{"formula": "W3MoSe2Te6", "sg": "P3m1", "case": "+1.2% uniaxial strain along [1-100]", "xc": "r2SCAN+rVV10", "calculated bandgap energy [eV]": 0.3}
{"formula": "BaSrS2O8", "sg": "R-3", "case": "at 15 GPa", "xc": "PBEsol0+SOC", "calculated bandgap energy [eV]": 9.6}
{"formula": "TiHf₂Se₃Te₃", "sg": "P3m1, #156", "case": "pressure: 1.5 GPa", "xc": "TM", "calculated bandgap energy [eV]": 0.0}
{"formula": "BiLi₂Cs", "sg": "Pmmn, #59", "xc": "DFT-LDA", "calculated bandgap energy [eV]": 0.4}
{"formula": "Al₃Ga₃P₄As₂", "sg": "P3m1, #156", "xc": "HSE06 hybrid DFT", "calculated bandgap energy [eV]": 2.2}
{"formula": "W₃RuCN₃", "sg": "P-6m2, #187", "case": "constrained to the NbW₃CN₃ lattice", "xc": "HSE06 hybrid DFT", "calculated bandgap energy [eV]": 0.0}
{"formula": "GePb₂Te₃", "sg": "P-3m1, #164", "case": "pressure: 6 GPa", "xc": "HSE06 hybrid DFT", "calculated bandgap energy [eV]": 0.6}
{"formula": "HgLi₂SiSe₃Te", "sg": "Cm, #8", "xc": "WC", "calculated bandgap energy [eV]": 0.8}
{"formula": "Rb3TeO3F3", "sg": "R3", "xc": "MS0", "calculated bandgap energy [eV]": 3.3}
{"formula": "Ti₂Te", "sg": "I4/mmm, #139", "xc": "AM05", "calculated bandgap energy [eV]": 0.0}
{"formula": "PdAg", "sg": "I4₁/amd, #141", "xc": "r2SCAN meta-GGA", "calculated bandgap energy [eV]": 0.0}
{"formula": "Sc₂CS", "sg": "R-3m, #166", "case": "constrained to the Sc₂NS lattice", "xc": "HSE06 hybrid DFT", "calculated bandgap energy [eV]": 0.0}
{"formula": "WNb₂ZrS₈", "sg": "P3m1, #156", "xc": "HSE06+D3(BJ)", "calculated bandgap energy [eV]": 0.0}
{"formula": "CuNiAs₂", "sg": "P-3m1, #164", "xc": "HSE06 hybrid DFT", "calculated bandgap energy [eV]": 0.0}
{"formula": "Ni₅Mg", "sg": "Cmmm, #65", "xc": "HSE06 hybrid DFT", "calculated bandgap energy [eV]": 0.0}
{"formula": "Ta₂O₅", "sg": "C2/m, #12", "case": "-1% (100) biaxial strain", "experiment": "unstrained Ta2O5 (Amm2): band gap 4.0 eV (powder, diffuse reflectance)", "xc": "HISS+SOC", "calculated bandgap energy [eV]": 5.5}
{"formula": "AgPd₃Hf₂", "sg": "P4mm, #99", "case": "-0.5% [001] uniaxial strain", "xc": "HSE06 hybrid DFT", "calculated bandgap energy [eV]": 0.0}
{"formula": "KN₃", "sg": "R-3m, #166", "case": "[1-100], [11-20] shear strain component = +2.25%", "xc": "DD-RSH-CAM", "calculated bandgap energy [eV]": 8.0}
{"formula": "LuTe", "sg": "P-6m2, #187", "case": "constrained to the ZrTe lattice", "xc": "r2SCAN meta-GGA", "calculated bandgap energy [eV]": 0.0}
{"formula": "RuCaSr₂Se₆", "sg": "I4/m, #87", "xc": "DFT (PBEsol)", "calculated bandgap energy [eV]": 0.0}
{"formula": "SnInAgTi", "sg": "Pmmm, #47", "xc": "HSE06 hybrid DFT", "calculated bandgap energy [eV]": 0.0}
{"formula": "ordered ZrTe₀.₅S₀.₅", "sg": "Pmc2₁, #26", "xc": "DFT-LDA", "calculated bandgap energy [eV]": 0.0}
{"formula": "Bi₃Sn₂Hf₄Sb₃", "sg": "Fmm2, #42", "xc": "HSE06 hybrid DFT", "calculated bandgap energy [eV]": 0.0}
{"formula": "SnCdPb₂Te₄", "sg": "P4mm, #99", "case": "-2.4% (110) biaxial strain", "xc": "HSE06 hybrid DFT", "calculated bandgap energy [eV]": 0.0}